(112̄0) SrZnGa surface in P6₃/mmc, slab thickness = 9.1 Å
functional: HSE06
computed band-gap energy: 0.00 eV

Ge₂SnF₈ in C2/m
functional: optB88-vdW
computed band-gap energy: 3.44 eV

(101̄1) dititanium nitride surface in P3̄1m, slab thickness = 9.7 Å
functional: HSE06
computed band-gap energy: 0.00 eV

BaAuO₂ in R3̄m
functional: WC
computed band-gap energy: 0.00 eV

(100) LaZnAl surface in Imm2, slab thickness = 4.6 Å
functional: HSEsol+SOC
computed band-gap energy: 0.00 eV

(101̄1) V₄Cr surface in R3̄m, slab thickness = 10.3 Å
functional: r²SCAN
computed band-gap energy: 0.00 eV

(110) Ag₂PbBr₄ surface in C2/m, slab thickness = 12.7 Å
functional: HSE06
computed band-gap energy: 3.44 eV

IrNiCuAl, (110)-oriented slab, thickness ~8 Å, Pt replacing the outermost Al atoms
functional: optB86b-vdW
computed band-gap energy: 0.00 eV

Na3Tl2Br5 in C2/m
functional: HSE03+SOC
computed band-gap energy: 3.81 eV

dimolybdenum carbide in Pnnm
functional: HSE06
computed band-gap energy: 0.00 eV
measured: Mo2C (phase not stated): band gap = 0 eV (a metal, no gap)

Hf₅Fe₄Cu in P4/mmm
functional: HISS
computed band-gap energy: 0.00 eV

Ga6P5As in C2
functional: rVV10
computed band-gap energy: 1.34 eV

ordered VTa₀.₅Nb₀.₅O₄ in Immm
functional: HSE06
remark: doubtful
computed band-gap energy: 1.27 eV

Bi2O3 in Pbcn
functional: HISS
computed band-gap energy: 3.42 eV
measured: Bi2O3 (α, P21/c): band gap = 2.84 eV (powder)

Mg₈Ru₃RhIr₂Au₂ in Pm
functional: PBEsol
computed band-gap energy: 0.00 eV

(101) Ba₅Sr₄Mg surface in P4/mmm, slab thickness = 8.6 Å
functional: PBEsol
computed band-gap energy: 0.00 eV

(001) cadmium metastannate surface in Pnma, slab thickness = 11.0 Å
functional: PBEsol
computed band-gap energy: 0.74 eV
measured: bulk CdSnO3 (Pnma): band gap = 3.0 eV (powder)

(100) TaMo surface in P4/nmm, slab thickness = 4.8 Å
functional: r²SCAN
computed band-gap energy: 0.00 eV

barium peroxide in Pnma
functional: DD-RSH-CAM
computed band-gap energy: 6.25 eV

(110) Y₂ScCu₃ surface in P4/mmm, slab thickness = 9.5 Å
functional: HSE06
computed band-gap energy: 0.00 eV

(100) ordered PbSnS₁.₅Te₀.₅ surface in P1̄, slab thickness = 13.8 Å
functional: r2SCAN+rVV10
remark: doubtful: the cells may differ in a second way, such as a distortion that only some of them made, so their differences needn't come from the stated change
computed band-gap energy: 0.92 eV

(101̄0) Ca₃Pd₂Ga₃Ge surface in P6̄2m, slab thickness = 18.8 Å
functional: LDA
computed band-gap energy: 0.00 eV

La₆CoRhC₈ in P1̄
functional: WC
computed band-gap energy: 0.00 eV

(100) Ba₂Ca₂SbBiS surface in I4mm, slab thickness = 10.4 Å
functional: HSEsol
computed band-gap energy: 1.33 eV

Ag7AuSn in Imm2
functional: vdW-DF2
computed band-gap energy: 0.00 eV

(110) BaCa₂Sn surface in Cmcm, slab thickness = 9.5 Å
functional: SOGGA
computed band-gap energy: 0.00 eV

Ag6Al in R-3, (0001) surface, 11.6 Å film
functional: HSE06
computed band-gap energy: 0.00 eV

(100) SrZnOTe surface in Cmc2₁, slab thickness = 10.6 Å
functional: HISS
computed band-gap energy: 3.31 eV

(010) ordered Ga₀.₄Al₀.₆As₀.₂Sb₀.₈ surface in Cm, slab thickness = 6.4 Å
functional: r²SCAN
computed band-gap energy: 0.37 eV

SrTiO3 in P21/m, (010) surface, 5.8 Å film
functional: r²SCAN
computed band-gap energy: 4.06 eV
measured: bulk SrTiO3 (cubic perovskite, Pm-3m): band gap = 3.2 eV

(100) Hf₃AuGa₃ surface in C2/m, slab thickness = 9.6 Å
functional: r²SCAN
computed band-gap energy: 0.00 eV

(101) ordered Rb₂S₀.₅Se₀.₅ surface in P4/mmm, slab thickness = 13.5 Å
functional: HSE06
computed band-gap energy: 2.53 eV